{"compound": "chalcopyrite silver gallium sulfide", "system": "r²SCAN-relaxed geometry", "method": "DD-r2SCANH with spin-orbit coupling", "calculated min. direct gap [eV]": 2.61, "experiment": "band gap = 2.65 eV"}
{"compound": "matlockite-type lanthanum oxychloride", "method": "SCAN", "cell length a [Å]": 4.102, "unit-cell parameter c [Å]": 6.929, "experiment": "a = 4.119, c = 6.883 Å (298 K)"}
{"compound": "rutile tin dioxide", "space_group": "No. 136", "method": "r2SCAN+rVV10", "static dielectric constant κ": 11.1, "experiment": "static permittivity = 13 (cassiterite, natural mineral grains)"}
{"compound": "FeOCl", "space_group": "Pmmn", "method": "PBEsol", "cell volume per atom [Å³ per atom]": 16.4, "experiment": "volume = 16.47 Å³/atom (diffraction)"}
{"compound": "intermetallic RhSn2", "space_group": "No. 140", "method": "HSE06", "cell length a [Å]": 6.317, "unit-cell parameter c [Å]": 5.855, "experiment": "a = 6.41, c = 5.656 Å (C16, phase stable above 500 C)"}
{"compound": "α-zinc phosphide", "space_group": "No. 137", "method": "HSE06+D3", "cell volume per atom [Å³ per atom]": 17.8, "experiment": "volume = 18.59 Å³/atom (diffraction)"}
{"compound": "ZnSc2S4 (zinc scandium sulfide)", "space_group": "No. 227", "method": "r2SCAN+rVV10", "calculated energy gap [eV]": 0.89, "experiment": "band gap = 2.07 eV (powder, diffuse reflectance)"}
{"compound": "niobium pentaiodide", "space_group": "No. 2", "method": "optB86b-vdW", "cell length a [Å]": 6.991, "unit cell dimension b [Å]": 7.573, "unit-cell parameter c [Å]": 10.291, "interaxial angle alpha [degrees]": 108.97, "unit-cell angle β [degrees]": 90.89, "interaxial angle gamma [degrees]": 116.34, "experiment": "a = 7.591, b = 10.322, c = 6.977 Å (X-ray diffraction, on the paper's own axes)"}
{"compound": "rhombohedral cesium germanium chloride", "method": "r2SCAN0", "calculated min. direct gap [eV]": 3.94}
{"compound": "iron pyroborate", "space_group": "No. 2", "method": "PBEsol", "heat of formation [eV atom⁻¹]": -1.72}
{"compound": "orthorhombic silicon diselenide", "method": "r2SCAN+rVV10", "cell volume per atom [Å³ per atom]": 28.0, "experiment": "volume = 28.25 Å³/atom (diffraction)"}
{"compound": "C40 vanadium disilicide", "method": "r2SCAN+D4", "cell volume per atom [Å³ per atom]": 12.4, "experiment": "volume = 12.82 Å³/atom (diffraction)"}